First-principles data

At the MVS level, the Pt<sub>As</sub> defect (6-fold site) in α-As<sub>2</sub>Te<sub>3</sub> (C2/m, monoclinic) (on 1 of 12 sublattice sites) shows a calculated maximum gap around the Fermi energy of 0.802 eV and a calculated energy separation between the highest filled and lowest empty states of 0.000 eV. In the lab, undoped As2Te3 (alpha, monoclinic, C2/m) shows a band gap of 0.46 eV.

At the PET-OMat-S (machine-learned potential) level, Ca3CuIn3Si2 (P-62m) shows an E<sub>f</sub> of -0.39 eV per atom.

At the rev-vdW-DF2 level, Mo substituting for Au in B11 TiAu (P4/nmm) (1 in 16) (remark: doubtful: it includes the strain energy of another functional's geometry) shows a substitution energy of 1.92 eV.

At the HSE06 level, Ba substituting for Rb (next to 2 Br and 4 Cl) in Rb4Cl3Br (I4/mmm) (1 in 16) shows a maximum site-projected spin moment of 0.011 μB.